Within r²SCAN+D3, K3NbS4 in I-43m, No. 217 is found to have a V/N of 28.1 A^3/atom. Zr3FeH8 in Pm-3m, No. 221 was studied in r2SCAN, where its V/N equals 8.5 A^3/atom. Na2Sr6N3 in R-3m, No. 166 was studied in r2SCAN, where its V/N equals 31.5 A^3/atom. Within r2SCAN, Ti2GaSb3 in P-4m2, No. 115 is found to have a V/N of 20.3 A^3/atom. Within r²SCAN+rVV10, Sc3Be2Si2As in P-6m2 is found to have a V/N of 16.5 A^3/atom. BeP2O6 in C2/m, No. 12 was studied in r²SCAN+rVV10, where its V/N equals 15.3 A^3/atom. In the lab, BeP2O6 (P21/c) shows a volume of 11.51 Å³/atom (diffraction). Within r²SCAN+rVV10, LaCu2In in Fm-3m, No. 225 is found to have a V/N of 19.8 A^3/atom. As measured, it has a volume of 20.14 Å³/atom (diffraction). HoCoSi2 in Cmcm, No. 63 was studied in r2SCAN, where its V/N equals 15.9 A^3/atom. As measured, HoCoSi2 (Cmcm) has a volume of 15.36 Å³/atom (diffraction). LaCu3Se3 in P-31m was studied in HSE06, where its V/N equals 21.5 A^3/atom. Within rev-vdW-DF2, LiI·H2O in Pmma, No. 51 is found to have a V/N of 15.3 A^3/atom. NaZn2ScS4 in P3m1, No. 156 was studied in r2SCAN, where its V/N equals 19.9 A^3/atom. Within PBEsol, BaMg2Au4Si2 in P4/mmm is found to have a V/N of 19.2 A^3/atom. Within r²SCAN+rVV10, LaCoC in P42/mmc, No. 131 is found to have a V/N of 17.4 A^3/atom. Within r2SCAN, KAcNb2O6 in P4/mmm, No. 123 is found to have a V/N of 13.4 A^3/atom. Cs2Li2HfTe4 in C2/m, No. 12 was studied in r2SCAN, where its V/N equals 33.7 A^3/atom. PbPtI6 in C2/c was studied in r²SCAN+rVV10, where its V/N equals 39.0 A^3/atom. Within HSE06+D3, ordered ZrSe1.5S1.5 in Pm, No. 6 is found to have a V/N of 21.0 A^3/atom. Within r2SCAN, NaLiAs2 in P21/c is found to have a V/N of 22.0 A^3/atom. Within LDA, ordered Ta0.5Nb0.5Te2 in P2/m, No. 10 is found to have a V/N of 24.9 A^3/atom. InSeBr in P3m1, No. 156 was studied in r²SCAN+rVV10, where its V/N equals 31.7 A^3/atom. KNaPdTe2 in Cmc21 (no spin) was studied in r2SCAN, where its V/N equals 32.0 A^3/atom. Within r2SCAN, Ca3BiO in Pm-3m, No. 221 is found to have a V/N of 22.8 A^3/atom. Within HSE06, ZnBeSe2 in I-42d is found to have a V/N of 20.0 A^3/atom. CuAuBr4 in P42/m, No. 84 was studied in r²SCAN+rVV10, where its V/N equals 29.1 A^3/atom.